DFT results

In the lab, ScAgO2 (R-3m) shows an optical gap of 3.8 eV (powder, diffuse reflectance). We ran DFT-HSE06 on ScAgO2 [P63/mmc] and found that its computed band gap is 3.62 eV.
When Pt2S2SeTe [P21/m] (at 2 GPa) is calculated with LDA+SOC, the computed band gap is 0.00 eV.
We ran DFT-HSE06 on BaSrCdP2 [Cmc21] and found that its computed band gap is 1.59 eV.
We ran HSE06+D3(BJ) on C8O4Se2 [Pca21] and found that its computed band gap is 2.26 eV.
We ran DFT-PBEsol on Ga5Al2P4Sb3 [R3m] ((10-10) plane strained biaxially by +2.4%, remaining dimensions unchanged) and found that its computed band gap is 0.00 eV.
Measurements on InSe (P63/mmc) find a band gap of 1.34 eV (as the energy of the lowest free exciton, at 17 K, by optical absorption, on a single crystal). We ran B3PW91 on β-InSe (+3.6% shear, axes [1-100] and [11-20]) and found that its computed band gap is 1.57 eV.
We ran DFT-r2SCAN on MnCo2B4 [Immm] and found that its computed band gap is 0.00 eV.
When MgTl2CdF6 [P4/mmm] (pressurized to 12 GPa) is calculated with M06-HF, the computed band gap is 11.11 eV.